DFT results

According to r2SCAN meta-GGA, orthorhombic BiGa2LaO6 (space group No. 44) (with the lattice vectors of LaBiAl2O6) (remark: without LO-TO splitting) has a top optical phonon of 784 cm⁻¹.
According to HISS, L12 Pt3V (uniaxial [001] strain of -1.5%) has a volume of 14.7 Å³ per atom. In experiments on unstrained Pt3V (Pm-3m), the volume is 14.49 Å³/atom (diffraction).
At the r2SCAN meta-GGA level, triclinic Mg4S5Se3Zn4 (space group No. 1) shows a mean electronic relative permittivity of 4.738 and a long-wavelength refractive index (mean over directions) of 2.177.
At the DFT (PBEsol) level, tetragonal ordered Sc0.5Al0.5N (space group No. 99) (remark: without LO-TO splitting) shows a top optical phonon of 818 cm⁻¹.
According to PET-OMat-S (machine-learned potential), tetragonal IrTi2 (space group No. 139) has an energy of formation of -0.71 eV per atom.
At the vdW-DF3-opt2 level, orthorhombic KNO2 (space group No. 38) shows a lowest optical phonon at the zone centre (negative if imaginary) of 18.54 cm⁻¹.
According to r2SCAN meta-GGA, Cd5ZnSe3Te3 (space group P3m1) has a computed smallest direct gap of 0.719 eV.
According to HSE06 hybrid DFT, Sc2Co4BCSi2 (space group Amm2) has a volume of 11.2 Å³ per atom.
According to HSE06 hybrid DFT, orthorhombic CrTi2 (space group No. 63) has an energy of formation of 0.39 eV per atom.
According to r2SCAN meta-GGA, orthorhombic Ba2SiZn (space group No. 38) has a computed band gap of 0.00 eV.
According to HSE06 hybrid DFT, rhombohedral Cd3RhScZn (space group No. 160) has a volume of 18.3 Å³ per atom.
At the DFT (PBEsol) level, rhombohedral Cu2MgO5Zn2 (space group No. 160) shows a volume of 11.5 Å³ per atom.
At the B3PW91 level, Be3Hg3S4Se2 (space group P3m1) shows a volume of 20.9 Å³ per atom.
At the BEEF-vdW level, Sc5Al3N8 (space group Immm) (remark: doubtful: it includes the strain energy of another functional's geometry) shows an energy of formation of -1.50 eV per atom.
According to r2SCAN meta-GGA, orthorhombic FeNiPt2 (space group No. 65) has a density of states within about 0.4 eV of the Fermi level of 0.640 states/eV per atom, a spin polarisation near the Fermi level of -56.21 % and a largest spin moment on one atom of 3.503 μB.
At the PET-OMat-S (machine-learned potential) level, hexagonal Co2Ir3Ti3 (space group No. 189) (remark: without LO-TO splitting) shows a top optical phonon of 260 cm⁻¹.
At the AM05 level, monoclinic Nb2O6Pb (space group No. 12) shows a volume of 14.9 Å³ per atom. In experiments on Nb2O6Pb (R3m), the volume is 13.62 Å³/atom (diffraction).
At the HISS level, PdCu (space group R-3m) shows a density of states within about 0.4 eV of the Fermi level of 0.249 states/eV per atom.
According to PET-OMat-S (machine-learned potential), trigonal LaNaTe2 (space group No. 164) has a shear modulus (Hill average) of 12.95 GPa, a Young's modulus (Hill average) of 33.18 GPa, an elastic constant C11 of 49.98 GPa, an elastic constant C12 of 18.77 GPa, an elastic constant C13 of 12.30 GPa and an elastic constant C33 of 42.37 GPa.
At the vdW-DF3-opt1 level, orthorhombic ordered Mg0.75Hg0.25S (space group No. 65) (strained +5.4% in shear between [100] and [010]) shows an energy relative to the unstrained cell of 7.075 meV/atom and a shear stress of 2.270 GPa.
According to BEEF-vdW, orthorhombic Ac2Ba2BrIO4 (space group No. 38) has a transverse speed of sound in a polycrystal of 1.486 km/s and an elastic Debye temperature of 163.6 K.
According to r2SCAN meta-GGA, trigonal Be5CdS4Te2 (space group No. 156) has a hole mass (harmonic mean over directions) of 0.362 m_e.
At the PBEsol+DMFT level, tetragonal Ir8Mn (space group No. 139) shows a computed band gap of 0.00 eV.
At the DFT (PBEsol) level, AlB2Mn2 MAB phase (biaxially strained by +1% in the (001) plane) shows a density of states within about 0.2 eV of the Fermi level of 0.543 states/eV per atom, a spin polarisation near the Fermi level of 17.99 %, a largest spin moment on one atom of 0.389 μB, an energy relative to the unstrained cell of 3.018 meV/atom and a mean in-plane stress, positive in tension of 5.325 GPa. Experimentally, unstrained AlB2Mn2 (Cmmm) has an ordered moment of 0.71 μB (for Mn, at 1.6 K, by neutron diffraction).
According to M06-SX, hexagonal AuEuGe (space group No. 187) (remark: doubtful) has a density of states within about 0.2 eV of the Fermi level of 0.178 states/eV per atom.
At the DFT (PBEsol) level, orthorhombic AuCsHgTe2 (space group No. 67) shows a volume of 35.9 Å³ per atom.
At the BLYP+D3 level, Cs2PoI6 (space group I4/m) (+3% biaxial strain in the (001) plane) (remark: doubtful) shows an energy relative to the unstrained cell of 6.060 meV/atom and a mean in-plane stress, positive in tension of 0.589 GPa.
At the r2SCAN meta-GGA level, monoclinic Br2ClHK4 (space group No. 10) (remark: doubtful) shows a hole mass (harmonic mean over directions) of 5.280 m_e.
At the PET-OMat-S (machine-learned potential) level, pyrite-type CoPS shows an energy of formation of -0.58 eV per atom.
According to PET-MAD-S 1.6 (machine-learned potential), orthorhombic Br2CdCl2Li2 (space group No. 65) has a bulk modulus of 25 GPa.
At the r2SCAN meta-GGA level, In2AlBP4 (space group Amm2) shows a volume of 20.5 Å³ per atom.
According to r2SCAN meta-GGA, monoclinic As2BIn2N (space group No. 8) (with the lattice vectors of In2BNP2) (remark: without LO-TO splitting) has a top optical phonon of 1005 cm⁻¹.